Calculated properties

Ru3CoSi4 [Pm]; LDA; density of states within about 0.2 eV of the Fermi level: 0.655 states/eV per atom; spin polarisation near the Fermi level: 0.12 %; largest spin moment on one atom: 0.342 μB
Ti2SiPb [P-6m2], -1.5% equibiaxial strain in (0001), other strain components zero; GGA-PBEsol; density of states within about 0.2 eV of the Fermi level: 0.718 states/eV per atom; energy relative to the unstrained cell: 5.920 meV/atom; mean in-plane stress, positive in tension: -2.945 GPa
PbZr2O3 [P-6m2]; PW91; density of states within about 0.2 eV of the Fermi level: 0.639 states/eV per atom
MoWP2Br2 [P-6m2]; WC; density of states within about 0.2 eV of the Fermi level: 0.903 states/eV per atom
YCo4Si [P-6m2]; GGA-PBE; density of states within about 0.2 eV of the Fermi level: 1.164 states/eV per atom; spin polarisation near the Fermi level: -62.75 %; largest spin moment on one atom: 1.492 μB; vs experiment: YCo4Si (hexagonal CaCu5-type, P6/mmm): ordered moment 0.56 μB (for Co, 5 K, powder neutron diffraction)
Al5Co2Pt3 [C2/m]; GGA-PBE; density of states within about 0.2 eV of the Fermi level: 0.429 states/eV per atom
NiCeAs [P63/mmc]; MS2; density of states within about 0.2 eV of the Fermi level: 1.512 states/eV per atom; spin polarisation near the Fermi level: 56.88 %; largest spin moment on one atom: 0.534 μB
ZrFeP [P-62m]; GGA-PBE; density of states within about 0.2 eV of the Fermi level: 0.512 states/eV per atom; spin polarisation near the Fermi level: -33.70 %; largest spin moment on one atom: 1.239 μB
NiFe2Ru [P4/mmm], under uniaxial strain of +2% in the [001] direction; r²SCAN; density of states within about 0.2 eV of the Fermi level: 1.099 states/eV per atom; mean Fermi velocity: 2.312 10⁵ m/s; spin polarisation near the Fermi level: -31.54 %; largest spin moment on one atom: 3.082 μB
Ge2SbGaTe5 [P3m1], under uniaxial strain of +1.2% in the [0001] direction; rev-vdW-DF2; density of states within about 0.2 eV of the Fermi level: 0.319 states/eV per atom; energy relative to the unstrained cell: 0.438 meV/atom; uniaxial stress, positive in tension: 0.399 GPa
SrSbBr [Fmmm]; r²SCAN; density of states within about 0.2 eV of the Fermi level: 0.517 states/eV per atom
Ti4CN3 [Pm-3m], at the lattice parameters of Zr4CN3; GGA-PBE; density of states within about 0.2 eV of the Fermi level: 0.522 states/eV per atom
Y2Al5In [I4/mmm]; LDA; density of states within about 0.2 eV of the Fermi level: 0.380 states/eV per atom
CuInO2 [P4mm]; r²SCAN; density of states within about 0.2 eV of the Fermi level: 0.292 states/eV per atom; mean Fermi velocity: 5.705 10⁵ m/s
NiRu [R-3m]; GGA-PBEsol; density of states within about 0.2 eV of the Fermi level: 1.300 states/eV per atom; mean Fermi velocity: 3.739 10⁵ m/s; Drude plasma energy (mean over directions): 7.565 eV; Drude plasma energy (in the basal plane): 7.970 eV; Drude plasma energy (along c): 6.682 eV; resistivity times mean free path, ρλ (mean over directions): 4.614 10⁻¹⁶ Ω m²
IrCo2 [P-3m1]; GGA-PBEsol (remark: not the ground state); density of states within about 0.2 eV of the Fermi level: 1.322 states/eV per atom; mean Fermi velocity: 3.160 10⁵ m/s; spin polarisation near the Fermi level: -17.59 %; shear modulus (Hill average): 145.6 GPa; Young's modulus (Hill average): 369.6 GPa; elastic constant C11: 536.0 GPa